Simulation summary

When ordered LaPd<sub>3</sub>Sn<sub>0.5</sub>Ge<sub>0.5</sub> in C2/m, no. 12 is calculated with PBEsol, the electronic density of states near the Fermi level (within about 0.4 eV) is 0.514 states/eV per atom, the modulus of rigidity (Hill average) is 24.39 GPa, the Hill Young's modulus E<sub>H</sub> is 65.82 GPa, the highest zone-center phonon frequency of the computed cell is 282.7 1/cm, the LaPd<sub>3</sub>Ge–LaPd<sub>3</sub>Sn mixing energy (Imma endmembers as reference) is 6.598 meV per atom and the Poisson's ratio (Voigt–Reuss–Hill average) is 0.349.
When ordered Rb<sub>0.8</sub>K<sub>0.2</sub>I in I4/mmm, no. 139 is calculated with r2SCAN, the directional harmonic mean hole mass ⟨1/m<sub>h</sub>*⟩⁻¹ is 1.284 mₑ.
When ZrNiSi<sub>2</sub>(100) in Cmcm, no. 63 (9.2 Å thick film) is calculated with r2SCAN, the surface energy per unit area is 1.85 J/m^2.
When a neutral Hf antisite on the Zr site in ordered Hf<sub>0.25</sub>Zr<sub>0.5</sub>Ti<sub>0.25</sub>Si<sub>2</sub> in Amm2, no. 38 (36 atoms per supercell) is calculated with rMS-RPBEl, the electronic density of states near the Fermi level (within about 0.4 eV) is 0.267 states/eV per atom.
We ran HISS on a neutral Ga antisite on the In site (site 4 of 4) in ordered In<sub>0.5</sub>Ga<sub>0.125</sub>Al<sub>0.375</sub>N in Pm, no. 6 (32 atoms per supercell) and found that its calculated widest gap in the density of states around E<sub>F</sub> is 2.937 eV and its calculated energy of the lowest unoccupied state relative to the highest occupied state is 2.937 eV.
We ran r2SCAN on TiGeO<sub>4</sub>(100) in I-4m2, no. 119 (9.3 Å thick film) and found that its calculated lowest direct band-gap energy E<sub>dir</sub> is 3.131 eV.
We ran PBEsol on Sc<sub>3</sub>MnAl<sub>3</sub>Si<sub>2</sub>(10-10) in P-62m, no. 189 (17.1 Å thick film) (remark: not the ground state) and found that its surface energy per unit area is 1.71 J/m^2.
We ran LDA on Al-site Fe in chalcopyrite AgAlS<sub>2</sub> (Fe doping level: 25%) and found that its calculated energy of the lowest unoccupied state relative to the highest occupied state is 0.023 eV.
When BaFe2P2O8 in R-3 is calculated with r2SCAN, the maximum local spin moment is 3.591 μ_B. As measured, BaFe2P2O8 (R-3) has an ordered moment of 5 μB (for Fe, powder neutron diffraction).
When In2Ga2AlAs5 in I-4m2 is calculated with HSE06, the ΔH<sub>f</sub> is -0.44 eV per atom.
When LaPTe in Pnma, no. 62 is calculated with PBEsol, the frequency of the lowest Γ-point optical mode (negative values denote imaginary frequencies) is 42.40 1/cm.
We ran PET-MAD-S 1.6 (machine-learned potential) on Au-site Pd (10-fold site) in Au<sub>2</sub>Cu<sub>2</sub>Sn in I4mm, no. 107 (site fraction 1/10) and found that its energy of substitution is -0.47 eV.
When a thin (010)-oriented layer of MnIr<sub>5</sub> (roughly 11 Å in thickness, outermost Ir sites occupied by Rh) is calculated with r2SCAN, the electronic density of states near the Fermi level (within about 0.2 eV) is 1.135 states/eV per atom, the spin polarisation of the electronic states near the Fermi level is 28.84 % and the maximum local spin moment is 3.534 μ_B.
When TiIrGe in P-6m2, no. 187 is calculated with r2SCAN, the a-axis lattice constant is 4.252 Å, the unit-cell edge length c is 2.868 Å, the calculated density is 11.56 g/cc, the average nearest-neighbor distance is 2.584 Å and the minimum atomic pair distance r<sub>min</sub> is 2.455 Å.
We ran TM on Co-site Rh in Mn<sub>2</sub>CoAl in F-43m, no. 216 (site fraction 1/8) (remark: doubtful: the moment doesn't fit the electron count, so bands are partly filled on this k-mesh) and found that its calculated energy of the lowest unoccupied state relative to the highest occupied state is 0.000 eV.
When the (110) surface of Ti4CoZn3 in P4/mmm (8.5 Å film) is calculated with HSEsol, the electronic density of states near the Fermi level (within about 0.2 eV) is 0.337 states/eV per atom, the spin polarisation of the electronic states near the Fermi level is -20.94 % and the maximum local spin moment is 1.887 μ_B.
When FePd<sub>8</sub>(100) in I4/mmm, no. 139 (8.2 Å thick film) is calculated with PBEsol, the workfunction is 4.80 eV.
When Ru-site Pd in RuCo<sub>2</sub>NiAl<sub>4</sub> in P4/mmm, no. 123 (site fraction 1/4) is calculated with HSE06, the energy of substitution is 0.10 eV.
When Sr substituting for Y (site 2 of 3) in LaY5N6 in C2/m (1 in 20) is calculated with r2SCAN, the energy of substitution is 3.41 eV.
When Ru-site Pt (next to 1 In, 7 Nb and 6 Ru) in Nb<sub>3</sub>Ru<sub>4</sub>In in R-3m, no. 166 (site fraction 1/16) is calculated with PBEsol, the electronic density of states near the Fermi level (within about 0.4 eV) is 0.811 states/eV per atom.
When Sr2PrSbO6 in P21/c is calculated with PBEsol, the a-axis lattice constant is 5.850 Å, the cell length b is 5.974 Å, the unit-cell edge length c is 10.16 Å and the lattice angle β of the conventional cell is 124.8 °. As measured, it has a = 5.879 Å (powder X-ray diffraction, on the paper's own axes).
We ran LDA on Y<sub>2</sub>GaSi<sub>2</sub> in P4/mbm, no. 127 and found that its electronic density of states near the Fermi level (within about 0.4 eV) is 0.370 states/eV per atom.
When the (100) surface of Ru3RhAl4 in I4/mmm (4.2 Å film) is calculated with LDA (remark: doubtful: it includes the strain energy of another functional's geometry), the surface energy per unit area is 2.92 J/m^2.
We ran r2SCAN+SOC on HfZr<sub>2</sub>(11-20) in P6/mmm, no. 191 (9.9 Å thick film) and found that its electronic density of states near the Fermi level (within about 0.2 eV) is 1.306 states/eV per atom.